Computed values

| Crystal | Symmetry | Case | Theory | Remark | Result | experimental value |
|---|---|---|---|---|---|---|
| rhombohedral AlBaCuZn | R3m | - | r2SCAN+SOC | - | density of states within about 0.2 eV of the Fermi level 0.540 states/eV per atom; mean Fermi velocity 4.717 10⁵ m/s | - |
| monoclinic S$_{2}$Sb | C2/m | (001) plane strained biaxially by +0.5% | HSE06+D3(BJ) | - | volume 21.8 Å³ per atom | - |
| SrCaGe2TeS3 | Pm | - | GGA-PBEsol | doubtful | mean electronic relative permittivity 9.309; long-wavelength refractive index (mean over directions) 3.051 | - |
| cubic HgTe | F$\bar{4}$3m | under uniaxial strain of +2% in the [111] direction, other dimensions fixed | SG4 | without LO-TO splitting | highest zone-center phonon frequency 105 cm⁻¹ | HgTe (zinc blende, F-43m): highest zone-centre phonon = 116 cm⁻¹ (film, 1.5 K, resonant Raman scattering) |
| cubic AuCaSbSr | F$\bar{4}$3m | - | PBEsol on HSE06 bands + SOC | - | electron mobility at 300 K (mean over directions) 616.8 cm²/(V s); hole mobility at 300 K (mean over directions) 614.4 cm²/(V s) | - |
| cubic AgSnY$_{2}$ | Fm$\bar{3}$m | - | vdW-DF-cx | - | density of states within about 0.2 eV of the Fermi level 0.933 states/eV per atom; mean Fermi velocity 2.363 10⁵ m/s; shear modulus (Hill average) 27.94 GPa; Young's modulus (Hill average) 74.52 GPa; elastic constant C11 94.41 GPa; elastic constant C12 64.69 GPa | - |
| TiMoSi2 | Pmm2 | - | GGA-PBEsol | - | resistivity at 300 K 17.0 μΩ cm | - |
| trigonal As$_{2}$BGa | P3m1 | (0001) plane strained biaxially by -1.2% | GGA-PBEsol | - | lowest optical phonon at the zone centre (negative if imaginary) 73.24 cm⁻¹; mean lattice thermal conductivity at 300 K 46.67 W/(m K); lattice thermal conductivity across the c axis at 300 K 52.03 W/(m K); lattice thermal conductivity along the c axis at 300 K 35.94 W/(m K); mean lattice thermal conductivity at 300 K with a single isotope of each element 47.73 W/(m K) | - |
| monoclinic Mo$_{6}$Ta$_{4}$TiZr | C2/m | - | rMS-RPBEl | - | volume 16.7 Å³ per atom | - |
| triclinic O$_{8}$V$_{2}$Zn$_{3}$ | P$\bar{1}$ | - | optB86b-vdW | - | mean electron effective mass 2.36 electron masses | - |
| monoclinic Al$_{3}$AsGaN$_{3}$ | Pm | uniaxially strained by +0.8% along [100] | MS-PBEl | - | volume 13.4 Å³ per atom | - |
| trigonal Hf$_{2}$Se$_{3}$Te$_{3}$Ti | P3m1 | at 0.5 gigapascals | r2SCAN+D3(BJ) | - | density of states within about 0.2 eV of the Fermi level 0.229 states/eV per atom | - |